1. tetragonal InPS4 in I-4, +1.5% biaxial strain in the (100) plane, other dimensions held: HSE06@PBE calculated band gap 3.41 eV [experiment: unstrained InPS4 (I-4): band gap = 3.44 eV]
2. tetragonal Si2CO2 in I-4m2: LDA+U m_e* 0.56 m_e